DFT results

Q: What does LDA give for GdCd₄O₁₀B₃ (Cm)?
A: The E_f is -2.26 eV atom⁻¹.

Task: estimate the r2SCAN result for tetraiodosilane (Pa-3).
Answer: E_f -0.42 eV atom⁻¹
In experiments on it, the formation enthalpy is -189.5 kJ/mol, or -0.3928 eV/atom (298 K).

Task: estimate the BLYP result for cesium iodate (R3m).
Answer: E_f -0.89 eV atom⁻¹
In the lab, CsIO3 (phase not stated) shows a formation enthalpy of -526.3 kJ/mol, or -1.091 eV/atom (298 K).

Q: What does revPBE give for tetragonal Na3SbS4 (P-421c)?
A: The E_f is -0.74 eV atom⁻¹.

Task: estimate the BEEF-vdW, with its ensemble's spread result for B2 AlIr (Pm-3m).
Answer: E_f -0.95 eV atom⁻¹
When AlIr (Pm-3m) is measured, the formation enthalpy is -185 kJ/mol (give or take 0.018, by direct synthesis calorimetry).

Q: What does AM05 give for gaspéite (nickel(II) carbonate)?
A: The Ni spin magnetic moment ms is 1.49 Bohr magnetons.
As measured, NiCO3 (R-3c) has an ordered moment of 1.9 μB (for Ni, at 4.5 K, by neutron diffraction, on a powder).

Task: estimate the HSEsol result for Heusler MnRh₂Ge.
Answer: average volume per atom 13.4 Å³ per atom

Task: estimate the r²SCAN0 result for Al₂Mn₃Si₃O₁₂ (Ia-3d).
Answer: bulk modulus K 189 GPa
Experiment gives Al2Mn3Si3O12 (Ia-3d) a bulk modulus of 178.8 GPa (spessartite, garnet, single crystal, 298 K, adiabatic, 95 mol% spessartite).

Task: estimate the r²SCAN0 result for Pb₃BiP₃O₁₂ (Cc).
Answer: computed energy gap 6.22 eV

Task: estimate the PBE+D3 result for CuAu-type IrNb.
Answer: bulk modulus K 280 GPa
As measured, it has a bulk modulus of 301 GPa (CuAu type).

Task: estimate the HSE06 result for rock-salt rubidium chloride (remark: without LO-TO splitting).
Answer: highest optical phonon frequency at Γ 106 cm⁻¹
Measurements on RbCl (Fm-3m) find a highest zone-centre phonon of 118 cm⁻¹ (film, far-infrared transmission).

Task: estimate the PBE result for double perovskite lanthanum magnesium titanate.
Answer: optical permittivity ε_opt 5.18